* Rh<sub>3</sub>VTi<sub>2</sub>As<sub>3</sub> in No. 119: r²SCAN density 7.57 g/cm^3, cohesive energy of the solid 5.17 eV/atom, density of states at the Fermi level 0.208 per eV per atom
* tetragonal lanthanum fluoride selenide: r²SCAN calculated VBM–CBM gap 1.65 eV [observed: band gap = 2.2 eV]